DFT results

When Cd3ZnO4 (Cmmm) is calculated with DFT-r2SCAN, the E_f is -1.3 eV/atom.

When La3BiO6 (I213) is calculated with DFT-r2SCAN, the E_f is -3.1 eV/atom.

When orthorhombic SrInON (Pca21) is calculated with DFT-HSE06, the E_f is -1.2 eV/atom.

When B2 RuAl (Pm-3m) is calculated with revTPSS, the E_f is -0.6 eV/atom. In experiments on it, the formation enthalpy is -124.1 kJ/mol (powder, direct synthesis calorimetry).

We ran DFT-r2SCAN on orthorhombic NaYSiO4 (Pnma) and found that its E_f is -3.2 eV/atom.

When monoclinic Ba2In2Sb3 (C2/m) is calculated with DFT-r2SCAN, the E_f is -0.8 eV/atom.

When delta-AuSn is calculated with DFT-r2SCAN, the E_f is -0.1 eV/atom. Measurements on it find a formation enthalpy of -0.158 eV/atom (hexagonal, 298 K).

When La4Au2O9 (Pbcn) is calculated with DFT-r2SCAN, the E_f is -2.6 eV/atom.

We ran r²SCAN+U on LiWP2O7 (C2) and found that its E_f is -2.4 eV/atom.

We ran DFT-r2SCAN on orthorhombic CaSiO3 (Imma) and found that its E_f is -3.1 eV/atom. Experiment gives CaSiO3 (phase not stated) a formation enthalpy of -1630 kJ/mol (298 K).

When tetragonal Hg2SiSe4 (I-42m) is calculated with r²SCAN+rVV10, the E_f is -0.4 eV/atom.

We ran DFT-r2SCAN on orthorhombic Ba3ZnO4 (Pnma) and found that its E_f is -2.4 eV/atom.